When ScB5As6 in Amm2 is calculated with rev-vdW-DF2, the density of states within about 0.4 eV of the Fermi level is 0.360 states/eV per atom.
When Ag2InSn intermetallic in P4/mmm, tetragonal (+3% biaxial strain in the (001) plane, other dimensions held) is calculated with DFT-PBEsol, the mean distance to the nearest neighbour is 3.096 Å, the shortest distance from Ag to its first shell of neighbours is 3.096 Å and the longest distance from Ag to its first shell of neighbours is 3.192 Å.
We ran GLLB-SC on ordered Ga0.5Al0.5P in P3m1, trigonal and found that its hole mass (harmonic mean over directions) is 0.344 m_e.
When the indium iron oxide InFeO3 in Pm-3m, cubic is calculated with DFT-PBEsol, the magnetic moment is 0.6 μB/atom.
We ran DFT-PBE on Heusler Co2FeGe in Fm-3m, cubic and found that its mean Fermi velocity is 2.952 10⁵ m/s and its largest spin moment on one atom is 2.869 μB.
When HfW intermetallic in Pm-3m, cubic is calculated with DFT-PBEsol, the volume is 18 Å³/atom.
When the calcium tin titanium oxide Ca2SnTiO6 in Amm2, orthorhombic is calculated with SevenNet-l3i5 (machine-learned potential), the formation energy is -2.6 eV/atom.
When Mg10TlPb in C2 is calculated with DFT-r2SCAN, the density of states within about 0.4 eV of the Fermi level is 0.381 states/eV per atom.
When the manganese telluride MnTe in Cmc2_1, orthorhombic (+1.5% uniaxial strain along [010]) is calculated with DFT-r2SCAN, the magnetic moment is 0.0 μB/atom.
Measurements on unstrained HfO2 (amorphous) find a band gap of 5.7 eV (electron energy loss spectroscopy). When orthorhombic-I HfO2 (on the lattice of TiO2) is calculated with DFT-HSE06, the calculated band gap is 5.3 eV.
We ran PBE0@PBE on BiSbTe2 in P3m1, trigonal (remark: doubtful: the step to a band edge, which was taken from another method's bands, may not hold here) and found that its calculated smallest direct gap is 0.447 eV.
Experiment gives Sn3PO4F3 (R3) a band gap of 4.31 eV (powder, 295 K, diffuse reflectance). We ran PBE0@PBE on Sn3PO4F3 in R3, rhombohedral and found that its calculated smallest direct gap is 5.669 eV.
We ran DFT-PBEsol on Cs2Ge2Cl3Br3 in Cm (+2.4% biaxial strain in the (001) plane, other dimensions held) and found that its electron effective mass is 0.12 m_e.
When ScZnAlO4 in R3m (+2% biaxial strain in the (0001) plane) is calculated with rigid-ion Morse (force field), the energy relative to the unstrained cell is 7.523 meV/atom and the mean in-plane stress, positive in tension is 5.458 GPa.
When Ti12In2SnSi in P-6m2 is calculated with DFT-r2SCAN, the formation energy is -0.3 eV/atom.
We ran DFT-PBE on ordered NiGe0.25Si0.75 in Pm, monoclinic (+1.6% uniaxial strain along [001]) and found that its density of states within about 0.2 eV of the Fermi level is 0.319 states/eV per atom, its energy relative to the unstrained cell is 1.069 meV/atom and its uniaxial stress, positive in tension is 1.476 GPa.
We ran DFT-PBEsol on the sodium scandium hafnium oxide NaScHf2O6 in Pmm2, orthorhombic and found that its calculated smallest direct gap is 3.442 eV.
When TiWCP in P-6m2, hexagonal is calculated with optB86b-vdW, the volume is 12 Å³/atom.
We ran DFT-PBEsol on the tantalum iron sulfide Ta3FeS6 in P6_322, hexagonal (-1.5% uniaxial strain along [0001], other dimensions held) and found that its magnetic moment is 0.0 μB/atom.
We ran GLLB-SC on PbCd3Se2Te2 in Cm, monoclinic and found that its hole mass (harmonic mean over directions) is 0.553 m_e.
When the indium gallium aluminum nitride InGaAl2N4 in P3m1, trigonal is calculated with WC, the electron effective mass is 0.18 m_e.
We ran DFT-r2SCAN on YPtBi intermetallic in F-43m, cubic (+1.6% uniaxial strain along [001]) and found that its energy relative to the unstrained cell is 2.107 meV/atom and its uniaxial stress, positive in tension is 1.797 GPa.
Experimentally, unstrained TiSe2 (P-3m1) has a volume of 21.60 Å³/atom (diffraction). When 1T-TiSe2 in P-3m1 (+2% biaxial strain in the (0001) plane) is calculated with DFT (LDA), the volume is 20 Å³/atom.
When ZB InP (-1% biaxial strain in the (001) plane) is calculated with DFT (LDA), the energy relative to the unstrained cell is 1.466 meV/atom and the mean in-plane stress, positive in tension is -0.950 GPa.